Simulation summary

Task: estimate the r²SCAN+rVV10 result for the (20-1) surface of Sb2N5F11 in C2/c.
Answer: ionization energy 9.96 eV

Task: estimate the r²SCAN result for TaCuO₃ in R3̄c.
Answer: energy of formation -2.23 eV/atom

Experimentally, Sm2Si2O7 (P41) has a volume of 12.43 Å³/atom (diffraction).
Q: What does r²SCAN give for Sm2Si2O7 in P21/c?
A: The volume is 12.0 Å³/atom.

Task: estimate the HSE06+D3 result for Ga₄Sr₃O₉ in P1̄.
Answer: computed least direct gap 4.80 eV, computed band gap with spin-orbit coupling 4.74 eV, density 4.82 g/cm³ and energy above competing phases -3 meV/atom